Cr4Mo2V3 (P-3m1), (10-10)-oriented surface, thickness t = 3.6 Å; HSE06; theoretical band gap 0.00 eV
Sc2S3 (scandium(III) sulfide) (Fddd), substitutional Ru impurity at the Sc site (site 2 of 2), 1 out of 16; r2SCAN; theoretical widest gap near the Fermi level 0.448 eV; theoretical gap between filled and empty levels 0.405 eV; vs experiment: undoped Sc2S3 (Fddd): band gap = 2.53 eV (powder, diffuse reflection spectroscopy)
Br2Cl4K2W (I4/m), neutral interstitial Cu atom, 36 atoms per supercell; r2SCAN; largest shift of a host atom 0.616 Å
LaNiPdSb2 (P4/nmm); PET-OMat-S (machine-learned potential); elastic constant C44 27.54 GPa; Poisson's ratio (Hill average) 0.363; longitudinal speed of sound in a polycrystal 3.965 km/s; transverse speed of sound in a polycrystal 1.838 km/s; elastic Debye temperature 221.2 K
Cd2HgSeTe2 (P3m1), neutral antisite Hg on the Cd sublattice (next to 4 Te), 36-atom supercell, elemental reference states; r²SCAN+D3(BJ)+SOC (remark: doubtful: it includes the strain energy of another functional's geometry); formation energy 0.63 eV
elpasolite CrF6K2Na; HISS; theoretical band gap 7.42 eV
CoIr5La2Rh4 (Immm); PBEsol (remark: doubtful: the cell and its end members may not have kept one structure); energy of mixing from LaIr3Rh2 and LaCo3Rh2 in the P6/mmm structure -7.534 meV/atom
Mg5P4Sr (P-3m1), neutral P vacancy (4-fold site), 40 atoms per supercell; DSH (remark: doubtful: the k-mesh, or the interpolation on it, may be too coarse); theoretical widest gap near the Fermi level 0.851 eV; theoretical gap between filled and empty levels 0.311 eV; net spin moment of the cell 1 μB; largest spin moment on one atom 0.029 μB
SiTiW (Pnma), substitutional Nb impurity at the Ti site, 1 out of 8; r2SCAN; density of states within about 0.4 eV of the Fermi level 0.457 states/eV per atom
PdNiCuIn2 (P3m1), neutral Pd interstitial, 30-atom cell, from the pure elements; HSE06 (remark: doubtful: it includes the strain energy of another functional's geometry); formation energy -1.98 eV
O6Si2V (C2/c), (001)-oriented surface, thickness t = 5.0 Å; PBEsol; largest spin moment on one atom 0.771 μB
Sr4Sn2Bi5 (P-1); PBEsol; density of states within about 0.4 eV of the Fermi level 0.459 states/eV per atom